Simulation summary

Calculations on B2 IrAl (Pm-3m) with r2SCAN meta-GGA yield a formation energy per atom of -1.04 eV atom⁻¹. Experiment gives it a formation enthalpy of -185 kJ/mol, or -0.961 eV per atom (give or take 0.018, by direct synthesis calorimetry). Calculations on MgIn2Ru3Ir3Sn3 (Imm2) with r2SCAN meta-GGA yield a formation energy per atom of -0.18 eV atom⁻¹. With r2SCAN+rVV10+SOC, we obtain for Pb2Sn2SeSTe2 (Pm) a formation energy per atom of -0.42 eV atom⁻¹. With vdW-DF-cx, we obtain for ScPdAs (F-43m) a formation energy per atom of -1.05 eV atom⁻¹. With OFR2, we obtain for Ba4SbAs (P4/mmm) a formation energy per atom of -1.00 eV atom⁻¹. With HSE06 hybrid DFT, we obtain for Fr2KInH2F4 (I4/mmm) a formation energy per atom of -1.96 eV atom⁻¹. Calculations on MgRuGa (Pmmm) with SCAN yield a formation energy per atom of -0.30 eV atom⁻¹. Calculations on CsK3Te2 (P-4m2) with DFT (PBEsol) yield a formation energy per atom of -0.99 eV atom⁻¹.